Computed values

Y6Cd2AlGaS14 [P3] by HSE06 -> calculated band gap Eg 3.18 eV
(11-20)-oriented AlBN2 surface [#156], 10.0 Å slab by WC -> calculated band gap Eg 2.75 eV
AlGa5Se5S, freestanding sheet by PBE0@PBE -> calculated band gap Eg 3.73 eV
InGaAlAs3 [P3m1] by SCAN -> calculated band gap Eg 0.15 eV
PbSb2O3S3 [#8] by HSE06@PBE -> calculated band gap Eg 2.80 eV
WMoSi4, (100) film, about 8 Å thick ({001} on the underlying tetragonal axes), with Ge for the outermost Si by RPBE -> calculated band gap Eg 0.00 eV
Bi3SbTe6 [#6] by r2SCAN+rVV10 -> calculated band gap Eg 0.41 eV
ZrMo2O8 [#164], freestanding sheet, layer count 2 by PBE0@PBE -> calculated band gap Eg 5.68 eV
AlTaO4 [Cmc21] by HSE06 -> calculated band gap Eg 4.91 eV
(110)-oriented B2 ScCu surface, 18.5 Å slab by PBE -> calculated band gap Eg 0.00 eV [experimental value: bulk ScCu (CsCl type, Pm-3m): band gap = 0 eV (a metal, no gap)]
ZnAl2P2I2 [#42] by HSE06 -> calculated band gap Eg 1.42 eV
Y2ScAlN4 [#160] by LDA (remark: doubtful: the gap is so narrow that the bands may be crossed or inverted) -> calculated band gap Eg 0.11 eV
(11-20)-oriented CoAg surface [#187], 6.8 Å slab by PBE -> calculated band gap Eg 0.00 eV
(100)-oriented RhTe2 surface [#58], 13.5 Å slab by revPBE -> calculated band gap Eg 0.00 eV [experimental value: bulk RhTe2 (phase not stated): band gap = 0 eV (a metal, no gap)]
(010)-oriented CoNiCu surface [#44], 7.0 Å slab by PBEsol -> calculated band gap Eg 0.00 eV
Si3Ge2C3 [Fmm2] by HSE06@PBE -> calculated band gap Eg 1.12 eV
MgGeSn2O6 [#146] by HSE06 -> calculated band gap Eg 2.96 eV
(110)-oriented MnCoPdNi surface [#25], 6.5 Å slab by AM05 -> calculated band gap Eg 0.00 eV
(10-10)-oriented 2H-SiC surface [#186], H-terminated 13.4 Å slab by PBE -> calculated band gap Eg 2.63 eV [experimental value: bulk SiC (2H, P63mc): band gap = 3.3 eV (298 K, indirect, approximate)]
α-GeS, freestanding sheet, layer count 3 by PBE0@PBE -> calculated band gap Eg 2.64 eV [experimental value: GeS (Pnma): band gap = 1.6 eV (nanostructure, 60 layers, absorption edge)]
α-SnSe by HSEsol -> calculated band gap Eg 1.04 eV [experimental value: band gap = 0.86 eV (α)]
2H-WTe2 [P63/mmc], sheet, 3 layers by rev-vdW-DF2 -> calculated band gap Eg 0.93 eV [experimental value: WTe2 (1T', 6-layer polytype): band gap = 0.06 eV (quantum spin Hall monolayer on bilayer graphene/6H-SiC, scanning tunneling spectroscopy)]
CsGaS2-mC16 [C2/c], (001) surface, 13.8 Å film by PBE+D3(BJ) -> calculated band gap Eg 2.63 eV
(001)-oriented rutile HfO2 surface [#136], 8.1 Å slab by HSE06@PBE -> calculated band gap Eg 4.75 eV [experimental value: bulk HfO2 (phase not stated): band gap = 5.9 eV]
HfZrSi2O8 [#82] by PBE0@PBE -> calculated band gap Eg 7.15 eV
HfTiS4 [P2/m] by PBE+D3(BJ) (remark: doubtful: the gap is so narrow that the bands may be crossed or inverted) -> calculated band gap Eg 0.09 eV
cubic LaAlO3 [#221] by HSE06@PBE -> calculated band gap Eg 5.18 eV [experimental value: LaAlO3 (R-3c): band gap = 5.6 eV (single crystal, optical measurement)]
1T-HfSe2 [P-3m1], sheet, 4 layers by LDA (VWN) -> calculated band gap Eg 0.22 eV [experimental value: bulk HfSe2 (P-3m1): band gap = 1.1 eV]
(10-10)-oriented hcp Ru surface [#194], 7.1 Å slab by PW91 -> calculated band gap Eg 0.00 eV [experimental value: bulk Ru (P63/mmc): band gap = 0 eV (a metal, no gap)]
(001)-oriented orthorhombic ZnAs surface, 7.6 Å slab by HSE06@PBE -> calculated band gap Eg 1.39 eV [experimental value: bulk ZnAs (Pbca): band gap = 0.9 eV (diffuse reflectance)]
Mg2BrCl3 [#12], freestanding sheet, number of layers: 1 by r2SCAN+rVV10 -> calculated band gap Eg 6.47 eV
(001)-oriented Ba2SnO4 surface [#139], 20.2 Å slab by PBEsol -> calculated band gap Eg 2.31 eV